Calculated properties

compound, symmetry, case, theory, remark, result, experiment
cubic Cs2TlInCl6, Fm-3m, 1 + 1 superlattice, SCAN, -, harmonic mean of the directional hole effective masses 0.666 m_e, -
orthorhombic Hf2Zr2H7O, Cmm2, 1 + 1 superlattice, DFT-PBE, doubtful, D(E) averaged from about 0.4 eV below to about 0.4 eV above EF 0.291 states/eV per atom, -
monoclinic ordered ZnS0.75Se0.25, Cm, -, GLLB-SC, -, conduction-band effective mass 0.18 m_e, -
AlGaAsP, Pmm2, 4 + 4 superlattice, PBE+D3, -, conduction-band effective mass 0.19 m_e, -
orthorhombic TaTiRu2Rh2Co2, Pmmm, 1 + 1 superlattice, DFT-PBEsol, -, enthalpy of formation -0.35 eV per atom, -
tausonite (strontium titanate), -, -, SCAN, -, theoretical band gap Eg 2.34 eV, "band gap 3.3 eV (cubic perovskite, indirect, approximate)"
alpha-calcium, -, -, PET-OMat-S (machine-learned potential), -, V/N 42.0 Å³ per atom, "volume 43.93 Å³/atom (298 K, diffraction)"
BiSbSe2Te, -, "sheet, two layers, parallel, Se over Se", HSEsol, doubtful, EA 4.69 eV, -
HfSeTe, -, "2D sheet, two layers, parallel, Te over Se", PBE+D3(BJ), -, D(E) averaged from about 0.2 eV below to about 0.2 eV above EF 0.215 states/eV per atom; interlayer binding energy of the bilayer 0.288 J/m^2, -
rhombohedral lanthanum aluminate, R-3c, -, BLYP, -, V/N 11.6 Å³ per atom, volume 10.85 Å³/atom (diffraction)
monoclinic platinum diarsenide, C2/c, -, DFT-PBEsol, -, V/N 19.6 Å³ per atom, PtAs2 (Pa-3): volume 17.70 Å³/atom (diffraction)
monoclinic ordered Hf0.25Zr0.25Ti0.5Si0.5Ge0.5, Pm, 1 + 1 superlattice, DFT-r2SCAN, -, average nearest-neighbor distance around Hf (CN = 6) 2.744 Å; average nearest-neighbor distance around Zr (CN = 6) 2.749 Å, -
tetragonal ordered Sr0.5Ca0.5H2, P4/mmm, 1 + 1 superlattice, r2SCAN+D3(BJ), -, V/N 14.7 Å³ per atom, -
TiMoSe4, P-6m2, -, r2SCAN+D3(BJ), -, a-axis length 3.386 Å; c-axis lattice parameter 12.81 Å; ρ 6.000 g/cm^3; average nearest-neighbor distance ⟨dNN⟩ 2.542 Å; average nearest-neighbor distance around Mo (CN = 6) 2.544 Å, -
trigonal NbMoSSeTe2, P3m1, 1 + 1 superlattice, DFT-PBE, doubtful, D(E) averaged from about 0.4 eV below to about 0.4 eV above EF 0.463 states/eV per atom, -
WMoSe4, P-6m2, -, PBE0, -, theoretical band gap Eg 2.13 eV, "Mo0.5W0.5Se2 (monolayer, P63/mmc): optical gap 1.65 eV (monolayer, 12 K, photoluminescence)"
orthorhombic ordered Ga0.75Al0.25Sb0.5As0.5, Pmm2, 2 + 2 superlattice, PET-MAD-S 1.6 (machine-learned potential), -, V/N 25.8 Å³ per atom, -
orthorhombic HfTiBC, Pmc21, 1 + 1 superlattice, DFT-PBEsol, -, ρ 9.501 g/cm^3; average nearest-neighbor distance ⟨dNN⟩ 2.022 Å; a-axis length 2.957 Å; cell length b 4.814 Å; c-axis lattice parameter 6.120 Å; average nearest-neighbor distance around B (CN = 2) 1.710 Å, -
tetragonal ZrNbN2, P4/mmm, -, DFT-PBE, -, enthalpy of formation -1.37 eV per atom, -
cubic scandium aluminate, Pm-3m, -, TPSS, -, harmonic mean of the directional hole effective masses 0.658 m_e, -
monoclinic ordered Hf0.5Ti0.5Si0.5Ge0.5, Pm, -, PET-MAD-S 1.6 (machine-learned potential), -, enthalpy of formation -0.74 eV per atom, -
Ru2Co3Ni3, P-4m2, -, PET-OMat-S (machine-learned potential), -, bulk elastic modulus 172 GPa, -
hexagonal MgAu3, P63/mmc, -, DFT-r2SCAN, doubtful, D(E) averaged from about 0.4 eV below to about 0.4 eV above EF 0.287 states/eV per atom, -
hexagonal germanium carbide, P-6m2, -, DFT (LDA), doubtful, harmonic mean of the directional hole effective masses 0.491 m_e, -